Calculated properties

| formula | space group | system | functional | remark | result | lab value |
|---|---|---|---|---|---|---|
| monoclinic Zn4SnGe3O12 | Cm | - | rigid-ion Morse (force field) | doubtful: the cell and its end members may not have kept one structure | energy of mixing from ZnGeO3 and ZnSnO3 in the Ibam structure 6.517 meV/atom | - |
| trigonal AlBN2 | P3m1 | neutral N monovacancy (V_N) (next to 1 Al and 3 B), 36-atom cell | DFT-PBE | - | computed widest gap near the Fermi level 1.195 eV; computed gap between filled and empty levels 0.000 eV | - |
| tetragonal NiCu2 | I4/mmm | (001) surface, 5.3 Å film | PW91 | doubtful | density of states within about 0.2 eV of the Fermi level 0.779 states/eV per atom | - |
| rock-salt hafnium(IV) carbide | - | (110) surface, 9.7 Å film | DFT (LDA) | - | surface energy 4.09 J/m2 | HfC (phase not stated): mean surface energy = 1.825 J/m² (1773 K, multiphase equilibrium) |
| orthorhombic CoFe | Cmmm | - | DFT-PBE | - | density of states within about 0.2 eV of the Fermi level 0.830 states/eV per atom; mean Fermi velocity 3.776 10⁵ m/s; spin polarisation near the Fermi level -62.33 %; largest spin moment on one atom 2.644 μB | CoFe (Pm-3m): ordered moment = 2.9 μB (for Fe) |
| trigonal platinum disulphide (PtS2) | P-3m1 | ultrathin sheet, 1 layer | PBE+D3(BJ) | - | electron effective mass 0.39 m_e | - |
| tetragonal TiWRh2 | P4/mmm | (110) surface, 3.9 Å film | PET-OMAD-S (machine-learned potential) | - | surface energy 2.38 J/m2 | - |
| monoclinic Ga2Al3NP4 | Cm | substitutional Cd impurity at the Ga site (Cd_Ga) (next to 4 P), 1 in 6 | DFT-PBEsol | - | lattice constant a 12.37 Å; lattice constant b 3.680 Å; lattice constant c 9.179 Å; mean distance from the doped site to its 4 nearest neighbours 2.474 Å; change in volume per atom 1.160 % | - |
| monoclinic AlGaO3 | - | (100) surface, 5.9 Å film | DFT (LDA) | - | computed smallest direct gap 2.825 eV | AlGaO3 (alloy, R-3c): band gap = 6.45 eV (film, XPS energy-loss onset) |
| InAl2P3 | P3m1 | - | DFT (LDA) | doubtful: it includes the strain energy of another functional's geometry | formation energy -0.44 eV/atom | - |
| hexagonal Laves phase YOs2 | - | (10-10) surface, 9.1 Å film | MACE-MPA-0 (machine-learned potential) | - | surface energy 1.84 J/m2 | - |
| trigonal Cd2SeTe | P3m1 | (11-20) surface, 8.9 Å film | DFT (LDA) | - | computed smallest direct gap 1.350 eV | - |